Simulation summary

We ran rev-vdW-DF2 on monoclinic ordered Sn0.25Ge0.75S (space group #6) and found that its calculated direct band gap is 1.193 eV. Experiment gives Sn0.25Ge0.75S (Pnma) a smallest direct gap of 1.43 eV (nanostructure, diffuse reflectance).

When trigonal MoAlC (space group #157) is calculated with PET-MAD-S 1.6 (machine-learned potential) (remark: without LO-TO splitting), the maximum zone-center phonon frequency (no LO-TO splitting) is 701 cm^-1.

When monoclinic ZnMgSi2O6 (space group #8) (+0.5% biaxial strain parallel to (100)) is calculated with DFT (LDA), the cell volume per atom is 9.8 Å³/atom.

We ran HSE06@PBE on monoclinic Zn3P2O8 (space group #15) and found that its calculated energy band gap is 5.30 eV.